MgAl2HfO6 [R3] was studied in BLYP, where its volume per atom equals 10 A^3/atom.
cubic cobalt platinum silicide CoPtSi [F-43m] was studied in HSE06, where its calculated band-gap energy equals 0.0 eV.
monoclinic yttrium scandium aluminum nitride YSc3Al2N6 [P2/m] was studied in HSE06, where its heat of formation equals -1.6 eV/atom.
Within r2SCAN+rVV10, rhombohedral chromium nitride Cr3N2 [R-3m] is found to have a volume per atom of 10 A^3/atom.
NaCl-type CdS (ε_biax = +1% in the (110) plane) was studied in HISS (remark: without LO-TO splitting), where its highest optical phonon frequency at Γ equals 128 cm-1. Measurements on CdS (F-43m) find a highest zone-centre phonon of 246 cm⁻¹ (film, 4.1 nm, 100 K, in situ resonant Raman).
rhombohedral BaPO3 [R3m] was studied in HSE06, where its calculated density equals 2.811 g cm⁻³, its average distance from each atom to its closest neighbor equals 1.745 Å, its lattice constant a equals 6.233 Å, its lattice constant c equals 22.79 Å and its average of the 6 shortest interatomic distances from the P site equals 2.627 Å.
rhombohedral scandium yttrium aluminum nitride Sc2YAl2N5 [R3m] was studied in r2SCAN+D3(BJ) (remark: without LO-TO splitting), where its highest optical phonon frequency at Γ equals 728 cm-1.
Within PET-OMat-S (machine-learned potential), monoclinic iridium tin telluride IrSnTe [P21/c] (-4.5% biaxial strain parallel to (001), zero out-of-plane strain) is found to have a lowest optical phonon frequency at Γ (imaginary shown as negative) of 64.87 cm-1.
Within EAM (force field), tetragonal Ti-Ag compound Ti2Ag [I4/mmm] (uniaxial strain ∥ [100]: +1%) (remark: without LO-TO splitting) is found to have a highest optical phonon frequency at Γ of 242 cm-1.
MoAu [P21/m] was studied in AM05 (remark: doubtful), where its near-Fermi-level density of states (DOS, window half-width ≈ 0.2 eV) equals 0.548 states/eV per atom.
Within LDA, PbHg2MgTe4 [I-4] (remark: doubtful: it includes the strain energy of another functional's geometry) is found to have a heat of formation of -0.2 eV/atom.
Within PET-OMat-S (machine-learned potential), trigonal AlGa2BP4 [P3m1] is found to have a heat of formation of -0.3 eV/atom.
tetragonal Pt-Cu compound Pt3Cu [P4/mmm] was studied in r2SCAN+SOC, where its near-Fermi-level density of states (DOS, window half-width ≈ 0.4 eV) equals 1.112 states/eV per atom.
tetragonal ordered Mg0.5Zn0.5Te [P-4m2] was studied in LDA, where its volume per atom equals 29 A^3/atom.
Within PBEsol, monoclinic CdZn2BeSeTe3 [Pm] (under 8 GPa) (remark: doubtful) is found to have an average high-frequency dielectric constant of 8.323 and a directionally averaged long-wavelength refractive index of 2.885.
Within PET-OMat-S (machine-learned potential), monoclinic barium calcium lead sulfide Ba2CaPbS4 [P2/m] (remark: without LO-TO splitting) is found to have a highest optical phonon frequency at Γ of 235 cm-1.